Computed values

PtAg (11-20) surface (space group #187), 7.0 Å film; PET-OMat-S (machine-learned potential); γ_surf 1.4 J/m²
In2CTe (space group #160), Bi(Te) defect, 1 in 7; GGA-PBEsol; substitution energy E_sub 1.1 eV
B6N3As2P (space group #157); PET-MAD-S 1.6 (machine-learned potential); mean atomic volume 9 Å³ per atom
hexagonal diamond Sn (0001) surface (space group #194), 15.4 Å film, hydrogen-capped; GGA-PBE; z_max − z_min of the non-H nuclei in the slab 12.40 angstrom; shortest distance between non-H atoms 2.858 angstrom
GeBi3SbTe7 (space group #156), V(Te)^{0} defect (site 3 of 7), 36-atom cell; PBE0; calculated max. energy gap near E_F 1.115 eV; calculated energy gap between occupied and unoccupied states 1.115 eV
Ga3Al3AsSb5 (space group #8); DFT-LDA; mean atomic volume 27 Å³ per atom
Ca2N (space group R-3m); r²SCAN; unit-cell parameter a 3.602 angstrom; c-axis lattice parameter 19.30 angstrom; ρ 2.163 g/cm^3; mean nearest-neighbour distance 2.426 angstrom; shortest nearest-neighbor distance 2.426 angstrom [measured: a = 3.624, c = 19.1 Å (powder diffraction)]
SrCdZnAs2 (11-20) surface (space group #156), 6.5 Å film; GGA-PBE; ionisation energy 3.9 eV
ordered Ge0.25Si0.75 (space group #156), P(Ge) defect (site 3 of 3), 1 in 9; r²SCAN; unit-cell parameter a 3.863 angstrom; c-axis lattice parameter 19.07 angstrom; avg. dopant–NN distance (4 neighbors) 2.334 angstrom; atomic volume change ΔΩ/Ω_0 -0.682 %
ferroelectric orthorhombic ZrO2 (100) surface, 7.9 Å film; RPBE (remark: doubtful: it includes the strain energy of another functional's geometry); γ_surf 0.8 J/m² [measured: ZrO2 (monoclinic, P21/c): mean surface energy 3.4 J/m² (surface enthalpy, anhydrous surface, averaged over facets, calorimetry on nanoparticles)]
4H-SiC (space group #186), C(Si)^{0} defect (site 1 of 2), 32-atom cell, C-rich; PBE+D3; defect formation enthalpy ΔH_f 3.3 eV
Ti3VO8 (space group #6), N(O) defect (site 3 of 8), 1 in 16; PBE+U; calculated energy gap between occupied and unoccupied states 1.966 eV
bcc Ta (001) surface, 4.9 Å film; EAM (force field); γ_surf 2.3 J/m² [measured: Ta (bcc, Im-3m): mean surface energy 2.8 J/m²]
Al6P4SbAs (space group #8); GGA-PBEsol; mean atomic volume 22 Å³ per atom
ordered AlSe0.5S0.5 (space group #186); PBE+D3; directionally averaged hole effective mass (harmonic mean) 0.507 m_e
SnGeSi4 (space group #2), V(Ge)^{0} defect, 36-atom cell, from the pure elements; PET-OMAD-S (machine-learned potential); defect formation enthalpy ΔH_f 2.4 eV
Ti2NbAl9 (space group #2), V(Al)^{0} defect (site 4 of 4), 24-atom cell, from the pure elements; PET-OMAD-S (machine-learned potential); defect formation enthalpy ΔH_f 2.2 eV
Al3InP2Sb2 (space group Cm); PET-MAD-S 1.6 (machine-learned potential); longitudinal sound speed in the polycrystalline material 5.069 km/s; isotropic aggregate V_S 2.827 km/s; Debye temperature from elastic constants 316.5 K
ordered MoSSe0.25Te0.75 (space group #8), Nb(Mo) defect (next to 4 S and 2 Se), 1 in 8; PBE+D3(BJ); substitution energy E_sub -1.0 eV
SnPtS2Se2 (space group #6), 2D form, 1 layer; DFT-LDA (remark: doubtful: it includes the strain energy of another functional's geometry); cleavage energy 0.3 J/m²
RhCo (space group #187), V(Co)^{0} defect, 36-atom cell; GGA-PBE; average outward breathing displacement of the defect's nearest neighbours 0.002 angstrom; displacement d_max of the most displaced host atom 0.043 angstrom
KMnS2 (001) surface (space group #15), 9.7 Å film; PET-OMat-S (machine-learned potential); γ_surf 0.5 J/m²
ordered Cs0.25Rb0.75H (space group #221), Cs(Rb)^{0} defect, 32-atom cell; PBE0@PBE; calculated max. energy gap near E_F 3.980 eV; calculated energy gap between occupied and unoccupied states 3.980 eV
Fe2Ni (space group #12); PET-OMat-S (machine-learned potential); mean atomic volume 11 Å³ per atom
Li2O (space group #166), Zn(Li) defect, under +1.6% of biaxial strain in the (111) plane, 1 in 16; GGA-PBEsol (remark: doubtful: the moment doesn't fit the electron count, so bands are partly filled on this k-mesh); net μ_spin per cell 0.531 μB; maximum spin magnetic moment on a single atom 0.096 μB
Al2GaPAs2 (100) surface (space group #44), 9.9 Å film; GGA-PBEsol; ionisation energy 5.3 eV
SnF2 (001) surface (space group #92), 15.0 Å film; RPBE; calculated minimum direct band gap 3.512 eV
TaMoSe4 (space group #187); DFT-LDA; electronic DOS in a window of about ±0.4 eV centered on the Fermi energy 0.370 states/eV per atom
Ge5Si (100) surface (space group #119), 6.1 Å film, hydrogen-capped; GGA-PBE; surface energy referenced to the bulk and molecular H2 0.309 J/m²
collapsed tetragonal CaFe2As2 (101) surface (space group #139), 11.0 Å film; SevenNet-l3i5 (machine-learned potential); γ_surf 0.9 J/m²
Ti2N2O (space group #36); GGA-PBEsol; unit-cell parameter a 10.03 angstrom; b-axis lattice constant 5.984 angstrom; c-axis lattice parameter 5.427 angstrom; ρ 2.849 g/cm^3; mean nearest-neighbour distance 1.845 angstrom; average bond length from Ti to its 4 closest atoms 1.881 angstrom
ordered Si0.5Ge0.125Sn0.375 (space group #160); GGA-PBEsol; unit-cell parameter a 4.126 angstrom; c-axis lattice parameter 41.15 angstrom